First-principles data

[r²SCAN] CaGdAlO4 [I4mm]: volume = 11 Å³ per atom
[PBEsol, with HSE06's band energies] Zn2TeS [P-4m2]: weighted electron mobility, the mobility times the density-of-states mass to the power 3/2 = 45 cm²/(V s), electron mobility along c, where the crystal is tetragonal, trigonal or hexagonal = 590 cm²/(V s)
[r²SCAN+rVV10] wurtzite ZnS [P63mc]: energy of formation = -1.0 eV per atom [experimental value: ZnS (phase not stated): formation enthalpy = -201 kJ/mol (298 K)]
[r²SCAN+DMFT at 600 K with a fixed double counting, paramagnetic, with an assumed rate for phonons] MgMn6Sn6 [P6/mmm]: resistivity at 600 K by DMFT = 213 μΩ cm, paramagnet's Seebeck coefficient at 600 K by DMFT = -3 μV/K
[r²SCAN+rVV10] Y5Ge2Te2 [Cmce] (remark: the magnetic order is undecided): largest atomic moment = 0.09 μB, magnetisation = 0.03 T, size of the spin polarisation at Fermi level = 5 %
[HSE06] LaAsP4 [P21/m]: calculated least direct gap = 1.45 eV
[Boltzmann equation in r²SCAN+rVV10] HgCd3Te4 [I-42m]: share of the lattice thermal conductivity that is tunnelling between modes at 300 K by the Boltzmann equation in r2SCAN = 8.10 %, ratio of the best direction's lattice thermal conductivity to the worst's at 300 K by the Boltzmann equation in r2SCAN = 1.01, lattice thermal conductivity in its worst direction at 300 K by the Boltzmann equation in r2SCAN = 1.23 W/(m K), mean width of the phonons, as a share of their frequency, at 300 K by the Boltzmann equation in r2SCAN = 4.32 %, mean lattice thermal conductivity in r2SCAN with dispersion forces at 300 K = 1.24 W/(m K)
[G0W0@r²SCAN] Li2BaPt [R3m]: lifetime of electrons at 2 eV by G0W0 = 2.7 fs, inelastic mean free path of electrons at 2 eV by G0W0 = 0.99 nm, inelastic mean free path of electrons at 5 eV by G0W0 = 0.5 nm, lifetime of holes at 2 eV by G0W0 = 16.4 fs, inelastic mean free path of holes at 2 eV by G0W0 = 1.2 nm
[Meep, on r²SCAN with the gap of HSE06] wurtzite-derived ZnSiN2: efficiency of a flat lens's zone at 532 nm = 34.4 %
[r²SCAN+U] Sr3Ni2O5 [Immm]: density = 5.64 g/cm³, energy above competing phases = 96 meV/atom
[Boltzmann equation in r²SCAN] Ga2GeS [I-42d]: share of the lattice thermal conductivity that is tunnelling between modes at 300 K by the Boltzmann equation in r2SCAN = 2.29 %, ratio of the best direction's lattice thermal conductivity to the worst's at 300 K by the Boltzmann equation in r2SCAN = 1.01, lattice thermal conductivity in its worst direction at 300 K by the Boltzmann equation in r2SCAN = 9.29 W/(m K), mean width of the phonons, as a share of their frequency, in r2SCAN at 300 K = 1.6 %, mean lattice thermal conductivity in r2SCAN at 300 K = 9.34 W/(m K)
[constrained RPA (on r²SCAN's bands without spin)] pyrochlore Lu2V2O7, bands: r2scan: repulsion U in the frontier d bands by constrained RPA = 3.4 eV, Hund's coupling J in the frontier d bands by constrained RPA = 0.45 eV, ratio U/W of the frontier d bands by constrained RPA = 2.51, ratio of the cost of moving an electron between two ions to its orbitals' spread by hopping = 2.45
[Meep, on r²SCAN] CuRh2Te4 [C2/m]: wire-grid extinction ratio at 365 nm = 19.5 dB, wire-grid transmittance at 365 nm = 63 %
[PBEsol, with HSE06's band energies] alpha-As4S4: acoustic phonons' share of the holes' resistance, to the nearest 5% = 5 %, momentum relaxation time of holes = 16 fs, hole mobility from full matrix elements, along the best axis = 27 cm²/(V s), size of the Seebeck coefficient with 10¹⁸ holes per cm³, by that model = 530 μV/K, holes' density-of-states mass on HSE06's bands = 1.83 mₑ, weighted hole mobility, the mobility times the density-of-states mass to the power 3/2 = 54 cm²/(V s)
[r²SCAN, from the optical spectrum] Cr3Si-type Nb3Al: plasma energy of the free electrons = 4.37 eV
[r²SCAN] Zr3P [P42/n], (211) facet: surface energy = 1.9 J/m²
[r²SCAN, from the optical spectrum] Zr3TaN2 [R-3m]: plasma energy of the free electrons = 4.01 eV
[r²SCAN+rVV10] HfSe2S [P21/m], (10-3) facet (remark: perhaps lowered by a distortion): surface energy = 0.3 J/m²
[r²SCAN] half-Heusler MnCoSb [F-43m], (110) surface: work function = 4.3 eV
[HSE06] GaTe [P63/mmc]: volume = 33 Å³ per atom [experimental value: GaTe (C2/m): volume = 29.94 Å³/atom (diffraction)]
[BSE on r²SCAN] YCuW2O8 [P2/c]: linear dichroism of the O K edge = 1.49 Mb, depth of the O K edge's first peak under the conduction band by the Bethe-Salpeter equation = 1.1 eV
[r²SCANh, of the electrons alone, at long wavelengths] Bi2Sc4O9 [P1]: birefringence = 0.098, refractive index = 2.075
[r²SCAN] Rb2CrO3 [Cmce]: net moment = 0.0 μB per atom
[r²SCAN+rVV10] Ho4Sb3Te [Pmmm]: energy of formation = -1.4 eV per atom
[r²SCAN] TbZrB4 [P6/mmm]: depth of absorption at 30.4 nm by TDDFT = 11.8 nm, depth of absorption at 58.4 nm by TDDFT = 13.9 nm, reflectance at 30.4 nm by TDDFT = 3.48 %, reflectance at 58.4 nm by TDDFT = 8.5 %
[HSE06] rhombohedral Bi2Te3 [R-3m]: calculated band gap = 0.8 eV [experimental value: band gap = 0.15 eV (tellurobismuthite)]
[r²SCAN+U] CsGdCoO3 [Cmcm]: bulk modulus = 53 GPa
[Boltzmann equation in r²SCAN+rVV10, with As's mass set to 124.5] CuGa2AsTe2 [I-4m2], temperature: 300, mass of: As, mass: 124.5: mean lattice thermal conductivity at 300 K by the Boltzmann equation in r2SCAN, with one element's mass changed = 16.80 W/(m K), lattice thermal conductivity in its best direction at 300 K by the Boltzmann equation in r2SCAN, with one element's mass changed = 19.06 W/(m K), lattice thermal conductivity in its worst direction at 300 K by the Boltzmann equation in r2SCAN, with one element's mass changed = 12.29 W/(m K), ratio of the best direction's lattice thermal conductivity to the worst's at 300 K by the Boltzmann equation in r2SCAN, with one element's mass changed = 1.55, mean lattice thermal conductivity with one isotope of each element at 300 K by the Boltzmann equation in r2SCAN, with one element's mass changed = 17.21 W/(m K), mean width of the phonons, as a share of their frequency, at 300 K by the Boltzmann equation in r2SCAN, with one element's mass changed = 0.76 %
[r²SCAN] Ag3ZnIn [P21/m], (20-1) surface: surface energy = 0.7 J/m²
[r²SCAN] A15 V3Si [Pm-3n]: shear modulus = 87 GPa, Young's modulus = 228 GPa [experimental value: Young's modulus = 213 GPa (ultrasonic)]
[r²SCAN] Cu5Ag [P4/mmm]: shear modulus = 44 GPa, Young's modulus = 121 GPa
[r²SCAN, with HSE06's ε∞] HfMoO4 [P2/c]: highest vibration at Γ, with the longitudinal shift = 793 cm⁻¹